Calculated properties

Calculations on a germanium substitutional on arsenic in PtAs (space group P6₃/mmc) (Ge doping level: 12.5%) with DFT-PBE yield a density of states within about 0.4 eV of the Fermi level of 0.497 states/eV per atom.

Calculations on WTaS₄ (space group P6̄m2) with DFT (LDA) yield a density of states within about 0.4 eV of the Fermi level of 0.337 states/eV per atom.

With WC, we obtain for FePd (space group R3̄m) a density of states within about 0.4 eV of the Fermi level of 0.976 states/eV per atom, a spin polarisation near the Fermi level of -66.24 % and a largest spin moment on one atom of 2.970 μB. Experimentally, FePd (P4/mmm) has an ordered moment of 3.01 μB (powder, for Fe, neutron diffraction at room temperature).

With DFT (LDA), we obtain for a neutral niobium-on-hafnium antisite in NbHfCN (space group R3m) (supercell size: 28 atoms) a density of states within about 0.4 eV of the Fermi level of 0.315 states/eV per atom.

Calculations on VAl₃O₆ (space group R3̄) with AM05 (remark: doubtful) yield a density of states within about 0.4 eV of the Fermi level of 0.192 states/eV per atom and a spin polarisation near the Fermi level of 82.38 %.

Calculations on a bromine substitutional on selenium in ZnGeCSe (space group R3m) (1 in every 7 substituted) with DFT-PBE (remark: doubtful) yield a density of states within about 0.4 eV of the Fermi level of 0.121 states/eV per atom.

Calculations on a neutral nitrogen monovacancy (site 2 of 4) in ordered W₀.₅Mo₀.₅N (space group P3m1) (supercell size: 32 atoms) with DFT-r2SCAN yield a density of states within about 0.4 eV of the Fermi level of 0.380 states/eV per atom.

With DFT-PBEsol, we obtain for an arsenic substitutional on selenium in a sheet of NbSe₂ (-0.75% in-plane biaxial strain, 12.5% As doping) a density of states within about 0.4 eV of the Fermi level of 0.781 states/eV per atom.

With DFT-PBE, we obtain for ordered W₀.₁₂₅Mo₀.₈₇₅N (space group P6̄m2) a density of states within about 0.4 eV of the Fermi level of 0.394 states/eV per atom.

With DFT-r2SCAN, we obtain for Mo₈VTaGe₃Si₃ (space group C2) a density of states within about 0.4 eV of the Fermi level of 0.610 states/eV per atom and an energy of mixing from V2Mo8Ge3Si3 and Ta2Mo8Ge3Si3 in the C2 structure of -4.260 meV/atom.

Calculations on a neutral S vacancy (6-fold site) in BiTaN2S (space group P-6m2) (30-atom cell) with DFT-PBEsol yield a density of states within about 0.4 eV of the Fermi level of 0.201 states/eV per atom.

Calculations on Pt₆GeSi₂ (space group P6̄) with DFT-r2SCAN yield a density of states within about 0.4 eV of the Fermi level of 0.211 states/eV per atom.

Calculations on MoWNb (space group P3m1) with r²SCAN+SOC yield a density of states within about 0.4 eV of the Fermi level of 0.483 states/eV per atom.

With r²SCAN+rVV10, we obtain for an iodine substitutional on tellurium (site 2 of 2) in TaHf₄S₆Te₄ (space group P3̄m1) (1 in every 16 substituted) a density of states within about 0.4 eV of the Fermi level of 0.339 states/eV per atom.

Calculations on MgLaGa (space group P31m) with DFT-PBEsol yield a density of states within about 0.4 eV of the Fermi level of 0.536 states/eV per atom.

With optB88-vdW, we obtain for a neutral native selenium interstitial in TiHf₂Se₆ (space group C2/m) (supercell size: 27 atoms) a density of states within about 0.4 eV of the Fermi level of 0.131 states/eV per atom.

Calculations on an indium substitutional on rhenium in ReHgO₃ (space group Pm3̄m) (1 in every 8 substituted) with DFT-PBEsol yield a density of states within about 0.4 eV of the Fermi level of 0.513 states/eV per atom.

With BLYP, we obtain for Hf substituting for Ti in TiTaMo2 (space group Fm-3m) (1 in 8) a density of states within about 0.4 eV of the Fermi level of 1.054 states/eV per atom.

Calculations on a zinc substitutional on antimony in AgSbI₄ (space group P3m1) (1 in every 4 substituted) with PBE+D3(BJ) (remark: doubtful: the average over energy may be far from the value at the Fermi level itself, and can even change the other way) yield a density of states within about 0.4 eV of the Fermi level of 0.471 states/eV per atom.

With DFT-r2SCAN, we obtain for Ta3Nb4VC8 (space group Cm) a density of states within about 0.4 eV of the Fermi level of 0.702 states/eV per atom.

Calculations on a neutral zirconium monovacancy (next to 6 N) in Zr₅CN₄ (space group C2/m) (supercell size: 30 atoms) with DFT-PBEsol yield a density of states within about 0.4 eV of the Fermi level of 0.239 states/eV per atom.

Calculations on Pt3In2 (space group P63/mmc) with DFT-r2SCAN yield a density of states within about 0.4 eV of the Fermi level of 0.190 states/eV per atom.

With PBE+D3, we obtain for Si₂CGe (space group R3m) a density of states within about 0.4 eV of the Fermi level of 0.106 states/eV per atom.

Calculations on a nickel substitutional on cobalt in CoZrH₃ (space group Cmcm) (Ni doping level: 25%) with DFT-PBEsol yield a density of states within about 0.4 eV of the Fermi level of 0.412 states/eV per atom, a spin polarisation near the Fermi level of -4.03 % and a largest spin moment on one atom of 0.421 μB.